Computed values

NbTa2Si6 [No. 21], neutral Nb vacancy (VNb), 36-atom cell, from the pure elements / DFT-PBE / defect formation energy: 3.7 eV
body-centered tetragonal In(110), 19.5 Å film / DFT-PBE / work function: 4.0 eV [experiment: In (I4/mmm): work function = 4.12 eV]
Mo2WNb [No. 35] / PET-MAD-S 1.6 (machine-learned potential) / lowest optical phonon at the zone centre (negative if imaginary): 93.53 cm⁻¹
Si6CSnGe4 [No. 8] / DFT-PBE / mean distance from Sn to its nearest neighbour: 2.583 Å / mean distance from Ge to its nearest neighbour: 2.321 Å
VZrP(100) [No. 62], 9.8 Å film / DFT-r2SCAN (remark: doubtful: it includes the strain energy of another functional's geometry) / surface energy: 2.4 J/m²
EuS(001) [No. 225], 11.4 Å film / DFT-PBEsol / net moment: 3.5 μB per atom
Ni2BaAs2(001) [No. 12], 3.9 Å film / DFT-PBEsol / density of states within about 0.2 eV of the Fermi level: 0.554 states/eV per atom
Zr2GeSi3O12 [No. 3] / DFT-r2SCAN / mean distance from Ge to its 4 nearest neighbours: 1.751 Å / mean distance from Zr to its 4 nearest neighbours: 1.987 Å
CuAl3 [P4/mmm] / DFT-PBEsol / density of states within about 0.4 eV of the Fermi level: 0.344 states/eV per atom
ZrTe5 [No. 63], isolated sheet, 3 layers / r²SCAN+D3(BJ) / calculated band gap: 0.0 eV [experiment: ZrTe5 (Cmcm): band gap = 0.08 eV (monolayer, 2D topological insulator gap, at surface step edge)]
AlGa2In3P6 [No. 156] / DFT-PBEsol / lattice constant a: 4.003 Å / lattice constant c: 19.67 Å
YLuO3 [P3m1], (11-20) surface, 3.6 Å film / revPBE (remark: doubtful: it includes the strain energy of another functional's geometry) / surface energy: 1.1 J/m²
3R-NbSe2 / rev-vdW-DF2 / volume: 22 Å³ per atom [experiment: volume = 21.62 Å³/atom (diffraction)]
CV2, (10-10) film, about 10 Å thick, with W for the outermost V / DFT-PBEsol / density of states within about 0.2 eV of the Fermi level: 0.587 states/eV per atom
ordered Sn0.2Si0.8C [No. 156] / DFT (LDA) / calculated widest gap near the Fermi level: 0.617 eV / calculated gap between filled and empty levels: 0.617 eV
ordered AlSe0.5S0.5 [No. 186], isolated sheet, 1 layer / PBEsol+D3(BJ) / cleavage energy: 0.4 J/m²